DFT results

pyrite-type RuSe2 | r2SCAN | lattice constant a: 5.968 Å; vs observed: a = 5.934 Å (powder, 298.15 K, X-ray diffraction)
CuAs2O4 in P42/mbc | r²SCAN+D3 (remark: the highest polar mode's) | TO phonon at Γ: 753 cm⁻¹
ZnB12O14(OH)10 in P21/c | vdW-DF2 | formation energy: -2.0 eV per atom
c-AsB | MS2 | volume: 13 Å³ per atom; vs observed: volume 13.63 Å³/atom (diffraction)
Ca3LiO6Os in R-3c, No. 167 | PBE0 | lattice constant a: 9.263 Å | lattice constant c: 10.736 Å; vs observed: a = 9.274, c = 10.78 Å (290 K, diffraction)
Ag2MoI4O14 in C2/c | revPBE+D3 | formation energy: -0.5 eV per atom
As2U in P4/nmm, No. 129 | optB88-vdW | volume: 21 Å³ per atom; vs observed: volume 21.15 Å³/atom (diffraction)
rock-salt EuS in Fm-3m, No. 225 | BLYP (remark: without LO-TO splitting) | highest zone-center phonon: 170 cm⁻¹; vs observed: zone-centre TO phonon 178 cm⁻¹ (300 K)